When ordered CdSe0.5Te0.5 in P3m1 is calculated with bond-order (force field), the volume is 30.7 Å³/atom.
We ran hybrid DFT (HSE06) on BaPdSn2 in Cmcm and found that its volume is 27.9 Å³/atom.
When YAg2Ga2 in I4/mmm is calculated with PET-OMAD-S (machine-learned potential), the volume is 18.9 Å³/atom.
We ran hybrid DFT (HSE06) on TiNi5 in Cmmm and found that its volume is 11.1 Å³/atom.
When YInCO in R-3m is calculated with DFT (r2SCAN), the volume is 15.7 Å³/atom.
We ran r2SCAN+rVV10 on ordered SnW0.5Mo0.5S4 in P3m1 and found that its volume is 20.2 Å³/atom.
We ran TM on Mg2CaBN3 in P63/mmc and found that its volume is 14.3 Å³/atom.
We ran SG4 on Ba2InGaO5 in Cm and found that its volume is 15.9 Å³/atom.
When Mn3Ge in Pm-3m (+3% uniaxial deformation along [001]) is calculated with DFT (r2SCAN) (remark: doubtful), the volume is 13.7 Å³/atom.
When TiTa2S2Se4 in P3m1 is calculated with vdW-DF3-opt1, the volume is 21.3 Å³/atom.
We ran hybrid DFT (HSE06) on AgZnGaSe3 in Cm and found that its volume is 24.5 Å³/atom.
We ran r2SCAN+D3(BJ) on Hf3PtS4Te4 in P2/m (biaxially strained by +2% in the (100) plane) and found that its volume is 27.2 Å³/atom.
We ran hybrid DFT (HSE06) on scheelite-type LuVO4 and found that its volume is 11.5 Å³/atom. In experiments on LuVO4 (I41/amd), the volume is 12.80 Å³/atom (298 K, diffraction).
We ran DFT (PBEsol) on Mg2PtPd3 in Cmmm (+2.25% biaxial strain in the (001) plane) and found that its volume is 15.3 Å³/atom.
We ran PET-MAD-S 1.6 (machine-learned potential) on ordered Ga2Si0.75Ge0.25O in C2 (biaxially strained by +3% in the (100) plane) and found that its volume is 17.1 Å³/atom.
We ran DFT (PBEsol) on CdTa2O6 in P42/mnm and found that its volume is 12.4 Å³/atom.